| Compound | Space group | Case | Theory | Volume [A^3/atom] | experiment |
|---|---|---|---|---|---|
| GaAl4N5 | Immm | -1.5% uniaxial strain along [010] | PBEsol | 8 | - |
| atokite (Pd3Sn) | - | - | LDA | 15 | volume 15.71 Å³/atom (diffraction) |
| MgO2S6Zn7 | P3m1 | - | r2SCAN | 18 | - |
| PbZn3S3Te | P3m1 | - | r2SCAN | 25 | - |
| CaMg3Sr2 | P4/mmm | - | SevenNet-0 (machine-learned potential) | 35 | - |
| TiZr2 | I4/mmm | - | r2SCAN | 22 | - |
| Sn2Si2CGe3 | Amm2 | at 6 GPa | HSE06 | 20 | - |
| CrFeV2 | C2 | - | HSEsol | 11 | - |
| Sc4PAs3 | Cmmm | - | r2SCAN | 20 | - |
| Al2CuPd | P4/mmm | - | PBEsol | 14 | - |
| TiSSe | P63mc | - | LDA | 19 | - |
| Al3As2Sb | P3m1 | - | PBEsol | 25 | - |